Calculated properties

With DFT (LDA), we obtain for NbTaN2 [#10] (at 12 GPa) a volume of 10.0 Å^3/atom.

Calculations on CuTi [#187] with EAM (force field) (remark: doubtful: it relaxed to a cell whose proportions differ from the given one's by over 8%) yield a volume of 15.1 Å^3/atom. As measured, CuTi (P4/mmm) has a volume of 14.08 Å³/atom (diffraction).